Calculated properties

FeCoPd4Cu10 (space group No. 12) / PET-OMat-S (machine-learned potential) (remark: without LO-TO splitting) / highest optical phonon frequency at Γ: 267 cm^-1
TlZnSbBr6 (space group No. 149) / GGA-PBEsol (remark: without LO-TO splitting) / highest optical phonon frequency at Γ: 179 cm^-1
UPdGe (space group No. 189) / SevenNet-0 (machine-learned potential) (remark: without LO-TO splitting) / highest optical phonon frequency at Γ: 177 cm^-1
PbCd6S7 (space group No. 160) / PET-OMat-S (machine-learned potential) (remark: without LO-TO splitting) / highest optical phonon frequency at Γ: 286 cm^-1
CoNiV2P4 (space group No. 164) / SevenNet-l3i5 (machine-learned potential) (remark: without LO-TO splitting) / highest optical phonon frequency at Γ: 352 cm^-1
TiNbPd4 (space group No. 12) / GGA-PBEsol (remark: without LO-TO splitting) / highest optical phonon frequency at Γ: 265 cm^-1
Ti2WRu3Si3 (space group No. 38) / PET-OMat-S (machine-learned potential) (remark: without LO-TO splitting) / highest optical phonon frequency at Γ: 442 cm^-1
UNi2In (space group No. 225), +3.6% biaxial strain parallel to (001) / GGA-PBEsol (remark: without LO-TO splitting) / highest optical phonon frequency at Γ: 169 cm^-1
Ru3Ge (space group No. 225) / GGA-PBEsol (remark: without LO-TO splitting) / highest optical phonon frequency at Γ: 194 cm^-1
Pt7Si (space group No. 225) / PET-OMAD-S (machine-learned potential) (remark: without LO-TO splitting) / highest optical phonon frequency at Γ: 209 cm^-1
Ba3HfZr2Sb6 (space group No. 12) / SevenNet-0 (machine-learned potential) (remark: without LO-TO splitting) / highest optical phonon frequency at Γ: 144 cm^-1
CsNa2PO4 (space group No. 121) / GGA-PBEsol (remark: without LO-TO splitting) / highest optical phonon frequency at Γ: 960 cm^-1
La4Zn2In (space group No. 166) / GGA-PBEsol (remark: without LO-TO splitting) / highest optical phonon frequency at Γ: 144 cm^-1
Fe5Co6Ga (space group No. 65) / MACE-MPA-0 (machine-learned potential) (remark: without LO-TO splitting) / highest optical phonon frequency at Γ: 265 cm^-1
Lu4Pd5In (space group No. 123) / GGA-PBEsol (remark: without LO-TO splitting) / highest optical phonon frequency at Γ: 150 cm^-1
AlB2-type VB2 (space group No. 191), under biaxial strain of -2.4% in the (0001) plane, other dimensions fixed / GGA-PBEsol (remark: without LO-TO splitting) / highest optical phonon frequency at Γ: 1040 cm^-1
CaCuAl4Ge2 (space group No. 166) / PET-OMat-S (machine-learned potential) (remark: without LO-TO splitting) / highest optical phonon frequency at Γ: 293 cm^-1
Ge4Si7C (space group No. 156) / PET-MAD-S 1.6 (machine-learned potential) (remark: without LO-TO splitting) / highest optical phonon frequency at Γ: 671 cm^-1
Sr2CuPAs (space group No. 36) / SevenNet-0 (machine-learned potential) (remark: without LO-TO splitting) / highest optical phonon frequency at Γ: 262 cm^-1
ErIrSi3 (space group No. 107) / PET-OMat-S (machine-learned potential) (remark: without LO-TO splitting) / highest optical phonon frequency at Γ: 416 cm^-1
2H-CuGaO2 (space group P63/mmc), +2% uniaxial strain along [0001] / GGA-PBEsol (remark: without LO-TO splitting) / highest optical phonon frequency at Γ: 712 cm^-1 [observed: unstrained CuGaO2 (rhombohedral delafossite, R-3m): highest zone-centre phonon 729 cm⁻¹ (Raman spectroscopy)]
Ag3TlTiS4 (space group No. 215) / BEEF-vdW (remark: without LO-TO splitting) / highest optical phonon frequency at Γ: 372 cm^-1
ZnHg2S2Se (space group Cmc21) / PET-OMat-S (machine-learned potential) (remark: without LO-TO splitting) / highest optical phonon frequency at Γ: 285 cm^-1
Ba3SSe2 (space group No. 164) / DFT-LDA (remark: without LO-TO splitting) / highest optical phonon frequency at Γ: 209 cm^-1
CdAl2Te4 (space group No. 111) / DFT-LDA (remark: without LO-TO splitting) / highest optical phonon frequency at Γ: 349 cm^-1
Fe3Co3Ni2 (space group No. 71) / r²SCAN (remark: without LO-TO splitting) / highest optical phonon frequency at Γ: 316 cm^-1
Ir2Co3PtAl2 (space group No. 47) / PET-OMat-S (machine-learned potential) (remark: without LO-TO splitting) / highest optical phonon frequency at Γ: 325 cm^-1
Nb3C4 (space group No. 71) / HSE (remark: without LO-TO splitting) / highest optical phonon frequency at Γ: 1394 cm^-1
GeC (space group No. 156), 5 GPa / GGA-PBEsol (remark: without LO-TO splitting) / highest optical phonon frequency at Γ: 807 cm^-1
Sc5Co4In (space group No. 123) / PET-OMat-S (machine-learned potential) (remark: without LO-TO splitting) / highest optical phonon frequency at Γ: 303 cm^-1
Ag2CuSn2 (space group No. 12) / PET-OMat-S (machine-learned potential) (remark: without LO-TO splitting) / highest optical phonon frequency at Γ: 141 cm^-1
tetragonal MgF2, under biaxial strain of -3% in the (001) plane, other dimensions fixed / optB88-vdW (remark: doubtful: the differences between the cells may be largely numerical noise or rounding; without LO-TO splitting) / highest optical phonon frequency at Γ: 561 cm^-1 [observed: unstrained MgF2 (rutile, P42/mnm): highest zone-centre phonon 511.2 cm⁻¹ (single crystal, 300 K, Raman spectroscopy)]